First-principles data

When a (0 1 0)-oriented surface of monoclinic ordered Cd0.8Zn0.2Te in Cm, No. 8 (4.5 Å thick) is calculated with PBEsol, the calculated energy gap is 2.05 eV. Experimentally, bulk Cd0.8Zn0.2Te (alloy, F-43m) has a band gap of 1.57 eV (300 K, optical transmission cut-on). When monoclinic Hf4S in P2/c, No. 13 is calculated with HSE06 (remark: doubtful: it includes the strain energy of another functional's geometry), the formation enthalpy is -0.64 eV per atom.